DFT results

Within r²SCAN, MnCo3Ga2 [P-3m1] (at 3 GPa) is found to have a volume of 11.4 Å³ per atom. Within r2SCAN+D3(BJ), C4H3N3 [Pc, #7] (external pressure of 1.5 GPa) is found to have a volume of 9.5 Å³ per atom. When C4H3N3 (Pc) at ambient pressure is measured, the volume is 10.74 Å³/atom (158 K, diffraction). Within PET-MAD-S 1.6 (machine-learned potential), Sr2PdLiAs2 [P-6m2, #187] ([010] axis strained uniaxially by -1%) is found to have a volume of 23.5 Å³ per atom. Within LDA, MnAl4 [I4/m, #87] (remark: doubtful: it relaxed to a cell whose proportions differ from the given one's by over 8%) is found to have a volume of 13.5 Å³ per atom. RhAg3Cu4 [P2/m, #10] (+2.4% biaxial strain parallel to (001)) was studied in PBEsol, where its volume equals 14.1 Å³ per atom. Within r²SCAN, PdPt2Ni4 [C2/m] is found to have a volume of 12.8 Å³ per atom. ZrV2WN2 [Pmma, #51] was studied in PBEsol, where its volume equals 11.6 Å³ per atom. In4Al2N3P3 [P3m1, #156] was studied in PBEsol, where its volume equals 18.4 Å³ per atom. Ta2Ru [P-3m1] was studied in r²SCAN, where its volume equals 16.3 Å³ per atom. Within MACE-MPA-0 (machine-learned potential), V8Re [I4/mmm, #139] is found to have a volume of 13.6 Å³ per atom. Within PET-OMat-S (machine-learned potential), Gd2CN2O2 [P-3m1, #164] is found to have a volume of 14.8 Å³ per atom. Within HSE06, NiWSe4 [P2/c] (-1.5% uniaxial strain along [100]) is found to have a volume of 18.7 Å³ per atom. Within PBEsol, Ba6Mo2N6O [R-3] is found to have a volume of 21.5 Å³ per atom. Within PBEsol, Nb2VCr [P4/mmm, #123] is found to have a volume of 14.8 Å³ per atom. CS2 [Cmce] (at 2 GPa) was studied in PET-MAD-S 1.6+D3(BJ) (machine-learned potential), where its volume equals 20.9 Å³ per atom. Within r²SCAN, V2GeO6 [C2/m, #12] (FM state) is found to have a volume of 10.2 Å³ per atom. Within BEEF-vdW, Kr [Fm-3m] is found to have a volume of 51.6 Å³ per atom. Within PBEsol+D3(BJ), Cu2ZnGeS2Te2 [C2, #5] is found to have a volume of 21.6 Å³ per atom. Within SevenNet-0+D3(BJ) (machine-learned potential), C4H10F4GeS2 [P21/c, #14] is found to have a volume of 10.1 Å³ per atom. When it is measured, the volume is 10.28 Å³/atom (120 K, diffraction). Within rVV10, TiP4 [Cmmm, #65] is found to have a volume of 16.9 Å³ per atom. Within MACE-MPA-0 (machine-learned potential), T′-lanthanum cuprate [I4/mmm, #139] is found to have a volume of 14.7 Å³ per atom. Experimentally, La2CuO4 (Cmce) has a volume of 13.58 Å³/atom (diffraction). Within MACE-MPA-0 (machine-learned potential), CoPd2NiSi4 [Pm] is found to have a volume of 13.3 Å³ per atom. CuGeF6 [R-3, #148] was studied in r²SCAN, where its volume equals 11.6 Å³ per atom. Within PBEsol, CaBAsO5 [P3121, #152] is found to have a volume of 11.5 Å³ per atom.